Simulation summary

Within r2SCAN, orthorhombic Dy3GaS6 [Cmc21, No. 36] is found to have a compression modulus of 71 GPa.
ferroelectric lithium metaniobate was studied in Boltzmann equation in r²SCAN, where its fractional contribution of intermode tunnelling to κ_ph at T = 300 K from the phonon Boltzmann equation in r2SCAN equals 10.00 %, its r2SCAN Boltzmann-transport lattice thermal conductivity anisotropy (highest/lowest direction) at 300 K equals 1.35, its lowest principal lattice thermal conductivity at 300 K from the phonon Boltzmann equation with r2SCAN force constants equals 4.09 W/(m·K), its mean fractional phonon linewidth at T = 300 K from r²SCAN Boltzmann transport calculations equals 3.00 % and its average κ_L (r2SCAN, 300 K) equals 4.58 W/(m·K). Experimentally, it has a thermal conductivity of 4.2 W/(m K) (trigonal, 298 K).
orthorhombic UWO5 [P2221, No. 17] was studied in r2SCAN, where its heat of formation equals -2.90 eV per atom.
cubic Sc3SiC [Pm-3m, No. 221] (wavelength: 365, thickness: 10) was studied in r²SCAN, from the optical spectrum, where its intraband plasma energy ħω_p equals 3.15 eV.
Within HSE06, wurtzite-derived Zn3MoN4 is found to have a calculated direct gap E_g^dir of 3.68 eV, a calculated energy gap including spin-orbit interaction of 3.39 eV, a density ρ of 5.93 g cm⁻³ and a decomposition energy (negative if stable) of -69 meV per atom.
hexagonal TiMnSn4 [P6222, No. 180] was studied in G0W0@PBEsol, where its excited-electron lifetime at 2 eV from one-shot GW on top of PBEsol equals 4.0 fs, its electron inelastic mean free path at 2 eV (G0W0 on top of PBEsol) equals 0.7 nm, its electron inelastic mean free path at 5 eV (G0W0 on top of PBEsol) equals 0.4 nm, its PBEsol+G0W0 quasiparticle lifetime of holes 2 eV below the Fermi level equals 4.0 fs, its hole IMFP at 2 eV from PBEsol-based G0W0 equals 0.8 nm and its majority-to-minority electron IMFP ratio λ↑/λ↓ at 2 eV from G₀W₀ with a PBEsol starting point equals 1.86.
Within HSE06, Ba2Bi2O5 [P21/c] is found to have a calculated direct gap E_g^dir of 3.10 eV, a density ρ of 7.46 g cm⁻³ and a decomposition energy (negative if stable) of 28 meV per atom.
Within r2SCAN, monoclinic Ba2GeAs2 [P21/c, No. 14] is found to have a κ_lat along the a axis at 300 K from the phonon Boltzmann equation in r2SCAN of 1.44 W/(m·K), a κ_L along b at 300 K (r2SCAN, phonon BTE) of 1.55 W/(m·K), a c-axis lattice thermal conductivity at 300 K from the Boltzmann transport equation with r2SCAN of 1.54 W/(m·K), a phonon mean free path at 50% cumulative lattice thermal conductivity at 300 K (BTE, r2SCAN) of 27.1 nm, a directionally averaged lattice thermal conductivity κ_l at 300 K for a monoisotopic composition (Peierls–Boltzmann equation, r2SCAN) of 1.53 W/(m·K) and a four-phonon scattering rate of heat-carrying phonons normalized to their total rate at 300 K (Boltzmann equation, r2SCAN functional) of 5.7 %.
Within r2SCAN, orthorhombic MgHg2Te3 [Imm2, No. 44] is found to have a heat of formation of -0.48 eV per atom.
Within PBEsol, CaLaGe3 [Fmmm] is found to have a heat of formation of -0.69 eV per atom.
Within r2SCAN, the (100) face of cubic RhBe [Pm-3m, No. 221] is found to have a surface energy σ of 2.43 J m-2.
rhombohedral In3Se2 [R-3m, No. 166] was studied in r2SCAN, where its rms group velocity of electrons at the Fermi energy equals 5.38 10⁵ m/s, its plasma frequency ω_p along a equals 3.06 eV, its plasma frequency for light polarized along b equals 3.06 eV and its plasma frequency ω_p along c equals 2.27 eV.
Within r²SCAN+rVV10, monoclinic dirubidium molybdate is found to have a volume per atom of 19.6 Å³ per atom. When it is measured, the volume is 20.24 Å³/atom (diffraction).
Within HSE06, rhombohedral Mg3WO6 [R-3, No. 148] is found to have a calculated direct gap E_g^dir of 4.93 eV.
Within r2SCAN, rhombohedral Zn3In2F8 [R-3m, No. 166] is found to have a magnetization M of 0.00 μB per atom.
Within Meep, on r²SCAN, rhombohedral YTiN2 [R-3m, No. 166] is found to have an image contrast of the mask's dense lines of 98.0 % and a mask-induced best-focus difference between two pitches of 5.9 nm.
Within r²SCAN with spin-orbit coupling, ScHf3N [Pmn21] is found to have a mean spin-splitting energy ⟨ΔE⟩ at E_F (r²SCAN) of 35 meV.
rhombohedral TlRhTe2 [R-3m, No. 166] was studied in r²SCAN+rVV10, where its density ρ equals 8.89 g cm⁻³, its decomposition energy (negative if stable) equals 49 meV per atom, its atomisation energy per atom equals 3.66 eV per atom and its Fermi-level density of states equals 0.53 per eV per atom.
tetragonal CaCuSF [P4/nmm, No. 129] was studied in HSE06, where its calculated direct gap E_g^dir equals 2.81 eV, its density ρ equals 4.20 g cm⁻³ and its decomposition energy (negative if stable) equals 6 meV per atom.
Within Boltzmann equation in r²SCAN, with Ga's mass set to 27, hexagonal barium gallate [P63, No. 173] (temperature: 300, mass of: Ga, mass: 27.0) is found to have a mean relative phonon linewidth at 300 K (BTE, r2SCAN, one element's mass changed) of 4.44 %, a wave-like tunneling fraction of the lattice thermal conductivity at 300 K from the Boltzmann transport equation in r2SCAN with the mass of one element altered of 53.69 %, a Γ_4ph/Γ_total of heat-carrying phonons at 300 K (r2SCAN, BTE, mass of one element changed) of 20.9 % and a mean free path above which phonons carry half of the heat at 300 K (Boltzmann transport equation, r²SCAN, altered mass for one element) of 14.3 nm.
LuZrSb [I4/mmm] was studied in r2SCAN, where its heat of formation equals -0.84 eV per atom.
monoclinic KPb4Se5 [C2/m, No. 12] was studied in r2SCAN, where its heat of formation equals -0.73 eV per atom.
monoclinic Cd3Te2Se [Cc, No. 9] was studied in r2SCAN, where its κ_lat along the a axis at 300 K from the phonon Boltzmann equation in r2SCAN equals 4.23 W/(m·K), its κ_L along b at 300 K (r2SCAN, phonon BTE) equals 3.78 W/(m·K), its c-axis lattice thermal conductivity at 300 K from the Boltzmann transport equation with r2SCAN equals 4.25 W/(m·K), its phonon mean free path at 50% cumulative lattice thermal conductivity at 300 K (BTE, r2SCAN) equals 206.8 nm, its directionally averaged lattice thermal conductivity κ_l at 300 K for a monoisotopic composition (Peierls–Boltzmann equation, r2SCAN) equals 4.09 W/(m·K) and its four-phonon scattering rate of heat-carrying phonons normalized to their total rate at 300 K (Boltzmann equation, r2SCAN functional) equals 24.0 %.
Within r2SCAN, the (111) face of double perovskite Ba2YReO6 is found to have a surface energy σ of 1.38 J m-2.
Within HSE06, beta-Ga2O3 [C2/m] is found to have a calculated direct gap E_g^dir of 4.20 eV. Experiment gives it a smallest direct gap of 4.76 eV (β, monoclinic).
Within r2SCAN, SrAl2Ge2 [P-3m1] is found to have a compression modulus of 61 GPa.
BiZr2O2 [I4/mmm] was studied in the Boltzmann equation for a metal (r²SCAN, scaled by Ziman's formula, with PBEsol's spin-orbit correction), where its phonon-limited resistivity at 77 K from the Ziman formula (r2SCAN, including any spin-orbit correction) equals 6.84 micro-ohm cm.
Within r2SCAN, the (0001) face of Ti2PbC MAX phase is found to have a surface energy σ of 1.36 J m-2.
tetragonal Zn5Se4S [I-4, No. 82] (temperature: 300, grain: 20, mass of: S, mass: 79.0) was studied in Boltzmann equation in r²SCAN, with S's mass set to 79, where its wave-like tunneling fraction of the lattice thermal conductivity at 300 K from the Boltzmann transport equation in r2SCAN with the mass of one element altered equals 1.14 %, its Γ_4ph/Γ_total of heat-carrying phonons at 300 K (r2SCAN, BTE, mass of one element changed) equals 14.9 %, its mean free path above which phonons carry half of the heat at 300 K (Boltzmann transport equation, r²SCAN, altered mass for one element) equals 167.0 nm, its κ_ph,a (300 K, r2SCAN BTE, modified mass for one atomic species) equals 19.15 W/(m·K), its b-direction κ_ph at 300 K from the Peierls–Boltzmann equation at the r²SCAN level, with one element assigned a different atomic mass equals 19.15 W/(m·K) and its c-axis lattice thermal conductivity at 300 K from the Boltzmann transport equation in r2SCAN with the atomic mass of one element altered equals 17.81 W/(m·K).
Within r2SCAN, tetragonal MnAl2Si [P42/mnm, No. 136] is found to have a heat of formation of -0.15 eV per atom.
Within r2SCAN, MnNi4Zn3 [R-3m] is found to have a magnetization M of 0.68 μB per atom.
orthorhombic ZnAlSbTe [Pca21, No. 29] was studied in HSE06, where its calculated bandgap equals 2.00 eV.